Simulation summary

## MgY2Ag in Fm-3m
rSCAN results
remark: doubtful: it includes the strain energy of another functional's geometry
energy relative to the P4/mmm structure: 45.45 meV/atom

## AuNi4In in Cmmm
PET-OMat-S (machine-learned potential) results
lowest optical phonon at the zone centre (negative if imaginary): 71.63 cm⁻¹

## Mn4Sb2AsP in P-3m1
GGA-PBEsol results
theoretical band gap: 0.00 eV

## TaMnCo2 in P4/mmm, spins 120° spiral
BLYP results
remark: doubtful: it includes the strain energy of another functional's geometry
energy relative to the parallel start: 66.76 meV per Mn atom

## Ge2SeTe in Cm
HSE06 hybrid DFT results
theoretical smallest direct gap: 0.976 eV

## spinel ZnTi2O4, -1% biaxial strain in the (111) plane
SOGGA results
density of states within about 0.4 eV of the Fermi level: 0.550 states/eV per atom

## Pt4HgCu5 in P4/mmm
GGA-PBEsol results
density of states within about 0.2 eV of the Fermi level: 0.677 states/eV per atom

## Hf3ZrO2Te2 in P3m1, on the lattice of Hf3ZrC2Te2
r2SCAN meta-GGA results
bulk modulus: 123 GPa

## C4H12P10S8 in P-1, at 2 GPa
HSE06+D3 results
lattice constant a: 5.743 Å
lattice constant b: 8.261 Å
lattice constant c: 11.28 Å
density: 2.065 g/cm³
mean distance to the nearest neighbour: 1.599 Å

## WV4 in I4/m
MACE-MPA-0 (machine-learned potential) results
shear modulus (Hill average): 51.67 GPa
Young's modulus (Hill average): 143.4 GPa
elastic constant C11: 294.9 GPa
elastic constant C12: 187.2 GPa
elastic constant C13: 153.3 GPa
elastic constant C33: 333.2 GPa

## NbMoIr2Co4 in Cmmm
SevenNet-l3i5 (machine-learned potential) results
volume: 13.0 Å³/atom

## GaAl5P4As2 in Cm
GFN1-xTB (tight binding) results
elastic Debye temperature: 403.6 K

## HfTiTa2Si8 in P2
r2SCAN meta-GGA results
volume: 14.7 Å³/atom

## C16H30Si2 in P-1, at 0.5 GPa
rVV10 results
volume: 8.6 Å³/atom
experimental value: C16H30Si2 (P-1) at ambient pressure: volume 9.78 Å³/atom (178 K, diffraction)

## KAuCdS2 in P2/c, on the lattice of KAuCdSe2
AM05 results
theoretical band gap: 1.95 eV

## SrTa2P2O11 in Cm
rSCAN results
theoretical smallest direct gap: 3.557 eV

## MgHCl in P63/mmc, +2.25% biaxial strain in the (11-20) plane, other dimensions held
DFT-LDA results
hole mass (harmonic mean over directions): 0.737 m_e

## TiMoP2 in P6_3/mmc
DFT-LDA results
volume: 14.2 Å³/atom

## TiFeAs in P-62m
r2SCAN meta-GGA results
volume: 13.4 Å³/atom

## NiCo6Al in P4/mmm
r2SCAN meta-GGA results
density: 8.209 g/cm³
mean distance to the nearest neighbour: 2.474 Å
lattice constant a: 3.531 Å
lattice constant c: 7.128 Å
mean distance from the Co site to its 12 nearest neighbours: 2.505 Å

## HfTiIr4Zn2 in P4/mmm, P4/mmm order with 100% unlike pairs
GGA-PBEsol results
volume: 14.5 Å³/atom

## CdHg3STe3 in Amm2, +2% biaxial strain in the (001) plane, other dimensions held
r²SCAN+D3(BJ) results
theoretical band gap: 0.00 eV

## ScTaN2O in P4mm
HSE06 hybrid DFT results
formation energy: -1.86 eV/atom

## VF4 in P21/c, spins alternating (001) planes
HSE06+D3(BJ) results
theoretical smallest direct gap: 4.018 eV
largest spin moment on one atom: 0.988 μB

## C4H12Br4FeAs in F-43m
r²SCAN+D3(BJ) results
volume: 15.2 Å³/atom

## Ir8Li3HgGe4 in I4/mmm
mBEEF results
remark: doubtful
density of states within about 0.4 eV of the Fermi level: 0.244 states/eV per atom

## Sr2UNiO6 in Fm-3m
r²SCAN+SOC results
largest spin moment on one atom: 1.577 μB
largest orbital moment on one atom, in size: 0.108 μB

## CuNi2In in I-4m2
DFT-LDA results
density of states within about 0.2 eV of the Fermi level: 0.584 states/eV per atom
mean Fermi velocity: 4.924 10⁵ m/s

## Co3Ni2Cu2 in R3m, at 3 GPa
GGA-PBEsol results
volume: 10.5 Å³/atom

## PtCoNi2Al4 in Amm2
r2SCAN meta-GGA results
density of states within about 0.2 eV of the Fermi level: 0.401 states/eV per atom
spin polarisation near the Fermi level: -16.71 %
largest spin moment on one atom: 1.015 μB

## Zr2Ag2ZnF14 in C2/m
mBEEF results
remark: doubtful: it includes the strain energy of another functional's geometry
formation energy: -2.93 eV/atom

## RbFeF6 in R-3m
r2SCAN meta-GGA results
hole mass (harmonic mean over directions): 4.104 m_e
shear modulus (Hill average): 7.71 GPa
Young's modulus (Hill average): 20.63 GPa
elastic constant C11: 42.64 GPa
elastic constant C12: 16.49 GPa
elastic constant C13: 6.47 GPa